Calculated properties

Q: What does r2SCAN give for monoclinic Ba₂LaLuPd₄P₄ (C2/m)?
A: The ρ is 7.188 g/cm³, the mean nearest-neighbour (NN) spacing is 2.667 angstrom, the lattice parameter along the a axis is 18.62 angstrom, the b-axis length is 4.195 angstrom, the lattice parameter c is 7.318 angstrom and the cell angle beta (conventional cell) is 113.1 °.

Q: What does PBEsol give for Hf4PbSiAs6 (I-42m)?
A: The ρ is 10.18 g/cm³, the mean nearest-neighbour (NN) spacing is 2.726 angstrom, the lattice parameter along the a axis is 5.303 angstrom, the lattice parameter c is 16.23 angstrom and the mean distance between the silicon site and the 8 closest atoms is 2.751 angstrom.

Task: estimate the r2SCAN result for orthorhombic TaNbSb₂O₁₀ (Amm2).
Answer: ρ 4.774 g/cm³, mean nearest-neighbour (NN) spacing 1.875 angstrom, lattice parameter along the a axis 7.095 angstrom, b-axis length 7.030 angstrom, lattice parameter c 9.446 angstrom and mean distance between the antimony site and the 5 closest atoms 1.921 angstrom

Task: estimate the r2SCAN result for ZrTiSi2 (P21/m).
Answer: ρ 4.976 g/cm³, mean nearest-neighbour (NN) spacing 2.540 angstrom, lattice parameter along the a axis 5.169 angstrom, b-axis length 3.712 angstrom, lattice parameter c 6.793 angstrom and cell angle beta (conventional cell) 91.20 °

Task: estimate the r2SCAN result for ScTiB4 (P6/mmm).
Answer: ρ 4.075 g/cm³, mean nearest-neighbour (NN) spacing 2.001 angstrom, lattice parameter along the a axis 3.073 angstrom, lattice parameter c 6.780 angstrom and mean distance between the titanium site and the 12 closest atoms 2.389 angstrom

Task: estimate the r2SCAN result for CaGa2O4 (P21).
Answer: ρ 4.287 g/cm³, mean nearest-neighbour (NN) spacing 1.903 angstrom, lattice parameter along the a axis 5.251 angstrom, b-axis length 8.806 angstrom, lattice parameter c 8.193 angstrom and cell angle beta (conventional cell) 95.07 °

Q: What does PBEsol give for monoclinic InSbS₄ (C2/m)?
A: The ρ is 4.439 g/cm³, the mean nearest-neighbour (NN) spacing is 2.533 angstrom, the lattice parameter along the a axis is 13.20 angstrom, the b-axis length is 3.664 angstrom, the lattice parameter c is 6.361 angstrom and the cell angle beta (conventional cell) is 117.4 °.

Task: estimate the r2SCAN result for orthorhombic CaGe (Cmcm).
Answer: ρ 3.799 g/cm³, mean nearest-neighbour (NN) spacing 2.845 angstrom, lattice parameter along the a axis 4.558 angstrom, b-axis length 10.76 angstrom, lattice parameter c 4.017 angstrom and mean distance between the germanium site and the 2 closest atoms 2.584 angstrom
In experiments on it, a = 4.57, b = 10.832, c = 3.998 Å (single crystal, 200 K, single-crystal X-ray diffraction, on the paper's own axes).